First-principles data

We ran DFT-PBEsol on GaAlSe3 in R32 and found that its bulk modulus K is 77 GPa.
When Mg3AlN3 in P4/mmm, No. 123 is calculated with HISS, the lowest zone-centre optic mode frequency (negative when imaginary) is 130.2 1/cm.
When YInSc2Al2N6 in Cm, No. 8 (sheared by +1.5% between the [001] and [010] axes) is calculated with PET-OMAD-S (machine-learned potential), the strain energy E_s is 1.155 meV atom⁻¹ and the shear stress is 2.240 GPa.
When ScPt2Zn2Ga2 in R-3m, No. 166 is calculated with TM, the density of states within about 0.2 eV of the Fermi energy is 0.372 states/eV per atom.
When Pb3S2Te in P-3m1 is calculated with DFT-r2SCAN (remark: without LO-TO splitting), the maximum zone-center phonon frequency (no LO-TO splitting) is 222 1/cm.
When K3Ta2AsO9 in P-3m1, No. 164 is calculated with optB88-vdW, the calculated energy band gap is 2.49 eV.
When InAsO3 in R3m, No. 160 is calculated with DFT-PBEsol, the volume per atom is 15.6 Å^3/atom.
We ran PET-OMat-S (machine-learned potential) on Zn6S2SeTe3 in P3m1, No. 156 (remark: without LO-TO splitting) and found that its maximum zone-center phonon frequency (no LO-TO splitting) is 303 1/cm.
When Ca2ScWO6 in C2/m is calculated with DFT-HSE06, the formation energy is -2.90 eV/atom.
We ran DFT (LDA) on Ta2NbAu in P4/mmm, No. 123 and found that its lowest zone-centre optic mode frequency (negative when imaginary) is 107.6 1/cm.
We ran DFT-r2SCAN on Ca2GeSe4 in Ama2, No. 40 and found that its harmonic average of the effective mass of holes over crystal directions is 1.207 mₑ.
When Ba3Lu4O9 in R3 (-1.2% biaxial strain in the (10-10) plane) is calculated with WC, the calculated lowest direct band-gap energy E_dir is 3.401 eV. Experiment gives unstrained Ba3Lu4O9 (R3) a band gap of 5.64 eV (powder, diffuse reflectance).
When CuAgCdSnS4 in I-4, No. 82 is calculated with PET-MAD-S 1.6 (machine-learned potential), the bulk modulus K is 61 GPa.
When TiNi2 in Cmcm, No. 63 (+1% uniaxial strain parallel to [010]) is calculated with DFT-r2SCAN, the volume per atom is 12.1 Å^3/atom.
We ran DFT-HSE06 on Sc2O3 in C2/m, No. 12 and found that its formation energy is -3.68 eV/atom. As measured, Sc2O3 (Ia-3) has a formation enthalpy of -455.4 kcal/mol (298 K).
We ran DFT-r2SCAN on RuMoSi4C6 in P3m1, No. 156 and found that its density of states within about 0.4 eV of the Fermi energy is 0.254 states/eV per atom.
We ran DFT-PBEsol on MgCdHgSe3 in Cm (remark: doubtful) and found that its mean electronic dielectric constant ε_∞ is 8.001, its lattice thermal conductivity at room temperature, averaged over x, y and z is 1.733 W/mK, its directionally averaged lattice thermal conductivity at room temperature without isotope scattering is 1.746 W/mK and its long-wavelength index of refraction (isotropic average) is 2.829.
When Mn3ZnC in Pm-3m (+1.2% biaxial strain in the (110) plane) is calculated with DFT-r2SCAN, the calculated energy band gap is 0.00 eV.
We ran PET-OMat-S+D3(BJ) (machine-learned potential) on Cs4BeAs2 in R-3m, No. 166 and found that its lowest zone-centre optic mode frequency (negative when imaginary) is 33.36 1/cm, its lattice thermal conductivity at room temperature, averaged over x, y and z is 0.535 W/mK, its κ_L perpendicular to c at room temperature is 0.542 W/mK, its κ_ph ∥ c at room temperature is 0.521 W/mK and its directionally averaged lattice thermal conductivity at room temperature without isotope scattering is 0.535 W/mK.
When BeHg3S4 in I-42m, No. 121 is calculated with WC, the formation energy is -0.38 eV/atom.
When Ag3AuSe2 in R32, No. 155 is calculated with DFT-PBEsol (remark: doubtful), the mean electronic dielectric constant ε_∞ is 11.33 and the long-wavelength index of refraction (isotropic average) is 3.366.
We ran r2SCAN+D4 on Cs3RbAuI2Cl in Pm, No. 6 and found that its calculated lowest direct band-gap energy E_dir is 3.794 eV.
When wurtzite BP is calculated with GFN1-xTB (tight binding), the volume per atom is 12.0 Å^3/atom. As measured, BP (F-43m) has a volume of 11.68 Å³/atom (diffraction).
We ran DFT-HSE06 on SrCaAl in P4/nmm, No. 129 and found that its density of states within about 0.2 eV of the Fermi energy is 0.635 states/eV per atom.